HgBi2 in P-3m1, gap: HSE06, wavelength: 365, period: 100, width: 30, height: 150
functional: PBEsol, with independent particles
365 nm refractive index (RI) of the film: 0.40
optical constant k of the film at 365 nm: 3.25

wolframite-type MoNiO4
functional: r2SCAN+U
mean atomic volume: 10.6 Å3/atom

wurtzite AlN in P63mc
functional: r2SCAN, averaged at 300 K, over all directions
mean hole effective mass mh*: 1.02 m_0

Sn5Te4S in R3m
functional: HSE06+D3
ρ: 6.59 g cm⁻³

orthorhombic intermetallic Ca3Ag6In5 in Immm, orthorhombic
functional: linear response in PBEsol
EPC constant λ: 0.52

tetragonal lead praseodymium selenide (PbPr2Se4) in I-42d, tetragonal
functional: r2SCAN+rVV10
formation energy: -1.76 eV per atom

tetragonal ordered AlSb0.5P0.5 in I-42d, tetragonal
functional: r²SCAN
total (electronic + ionic) dielectric constant: 10.9

cubic intermetallic LiPdAl2 in Fm-3m, cubic
functional: r²SCAN
ρ: 4.96 g cm⁻³
energy relative to competing phases: -22 meV atom⁻¹
N(EF): 0.22 per eV per atom

orthorhombic intermetallic NdRe2Fe10 in Immm, orthorhombic
functional: r²SCAN
remark: 4f moments left out
net magnetic moment μ: 1.85 μB per atom

trigonal strontium tantalum oxide (Sr4Ta2O9) in P-3c1, trigonal
functional: r²SCAN
formation energy: -3.24 eV per atom

hexagonal lead scandium nitride (PbSc3N2) in P63/mmc, hexagonal
functional: r²SCAN
bulk modulus K: 131 GPa

orthorhombic SrSi2B2O8 in Pnma, orthorhombic, temperature: 300, mass of: Sr, mass: 137.3
functional: Boltzmann equation in the hybrid HSE06, with Sr's mass set to 137.3
relative coherence contribution to the lattice thermal conductivity at room temperature (BTE, HSE06, mass of one element modified): 11.55 %
4ph share of the total scattering rate of heat-carrying phonons at room temperature (HSE06 phonon BTE, mass substitution on one element): 7.5 %
median mean free path for heat conduction at room temperature from the phonon Boltzmann equation with HSE06 and a modified mass for one element: 40.6 nm
κL along a at room temperature (HSE06 BTE, one element's mass changed): 4.99 W/(m·K)
κph,b (300 K, HSE06 BTE, modified mass for one atomic species): 5.29 W/(m·K)
lattice thermal conductivity along the c axis at room temperature (BTE, HSE06) with the atomic mass of one element altered: 4.24 W/(m·K)

SrLu2O4 in Pnma
functional: r²SCAN
formation energy: -3.63 eV per atom

rhombohedral BaPbB2O6 in R-3, rhombohedral, (10-17) facet
functional: r²SCAN
surface formation energy: 0.76 J m-2

orthorhombic intermetallic CaRh in Cmcm, orthorhombic
functional: r²SCAN
formation energy: -0.35 eV per atom

orthorhombic Al8GeO14 in Pmc21, orthorhombic, (110) facet
functional: r²SCAN
surface formation energy: 1.85 J m-2

tetragonal CdP2
functional: Boltzmann equation in r2SCAN+rVV10
wave-like tunneling fraction of the lattice thermal conductivity at room temperature from the Boltzmann transport equation with r2SCAN: 1.09 %
κL,max/κL,min at room temperature (r2SCAN, BTE): 1.17
lowest directional κL at room temperature (r2SCAN, phonon BTE): 7.22 W/(m·K)
r2SCAN Boltzmann-equation mean phonon linewidth relative to frequency at room temperature: 1.08 %
average κL at room temperature (BTE, r2SCAN): 8.03 W/(m·K)
experiment: thermal conductivity 15 W/(m K) (single crystal, 300 K)

rhombohedral barium titanium fluoride (BaTiF6) in R-3m, rhombohedral
functional: r2SCAN+U+rVV10
formation energy: -3.96 eV per atom

Sc8ZrN6 in R-3
functional: r²SCAN
ωp,min over all directions: 1.46 eV
maximum directional plasma frequency ωp,max: 3.72 eV
unscreened plasma frequency along a: 3.72 eV
Drude plasma frequency for E ∥ b: 3.72 eV
intraband plasma frequency for c-axis polarisation: 1.46 eV
root mean square Fermi velocity: 4.07 10⁵ m/s

orthorhombic hafnium copper silicide (Hf3Cu4Si4) in Immm, orthorhombic
functional: r²SCAN
spectral width of the hyperbolic region: 0.00 eV
CIE 1976 a,b chroma: 3
L* value: 75.7
a* value: -1
CIE b*: -3
minimum principal-axis plasma energy ħω_p,min: 3.29 eV

cubic cadmium indium sulfide (CdIn2S4) in Fd-3m, cubic
functional: HSE06
HSE06 Fermi surface complexity factor for electrons: 1
minimum eigenvalue of the electron effective mass tensor at the HSE06 level: 0.15 m_0
me* (HSE06, heaviest direction): 0.15 m_0
minimum vertical separation between the two lowest conduction bands near the CBM (HSE06): 0.54 eV
assured Nv*K* for electrons (HSE06): 1
assured conduction-band density of states effective mass at the HSE06 level: 0.15 m_0

orthorhombic intermetallic V3Sn in Cmcm, orthorhombic
functional: r²SCAN
middle principal plasma frequency normalised by the highest: 0.93
fraction of incident solar radiation absorbed by a flat surface: 44 %
visible light transmittance of a film 200 nm thick: 0.00 %
plasmonic quality factor −ε1/ε2 at 555 nm: 0.00
spectral reflectance at 555 nm: 53 %
reflectance difference between polarizations at 555 nm: 7 points

tetragonal niobium nickel germanide (Nb4NiGe) in P4/mcc, tetragonal, (101) facet, no spin
functional: r²SCAN
electron work function: 4.05 eV

SrPtSb2 in Cmcm
functional: r2SCAN+rVV10, with independent particles
optical constant k of the film at 365 nm: 2.09
365 nm refractive index (RI) of the film: 2.30

hexagonal aluminum zirconium nitride (AlZr4N3) in P63/mmc, hexagonal, (10-12) facet
functional: r²SCAN
electron work function: 3.05 eV

ε-InSe in P-6m2
functional: r2SCAN+rVV10 with the gap of HSE06, with independent particles
largest principal value of the long-wavelength refractive index n∞: 2.87
effective single-oscillator energy: 3.4 eV

orthorhombic lanthanum gold oxide (La4Au2O9) in Pbcn, orthorhombic
functional: r²SCAN
bulk modulus K: 114 GPa

Tm2Te3 in Fddd
functional: r²SCAN
remark: 4f moments left out
net magnetic moment μ: 0.00 μB per atom

tetragonal yttrium cobalt boride (YCo2B2) in I4/mmm, tetragonal
functional: r²SCAN
net magnetic moment μ: 0.00 μB per atom

tetragonal TiBaO3 in P4mm, tetragonal, (110) facet
functional: r²SCAN
surface formation energy: 1.15 J m-2

Na2CaP4O12 in P4/nbm
functional: r²SCAN
ρ: 2.90 g cm⁻³
energy relative to competing phases: -5 meV atom⁻¹
atomisation energy per atom: 5.30 eV per atom

monoclinic magnesium cadmium telluride (Mg2CdTe3) in Cc, monoclinic
functional: r²SCAN
r2SCAN high-frequency relative permittivity: 5.64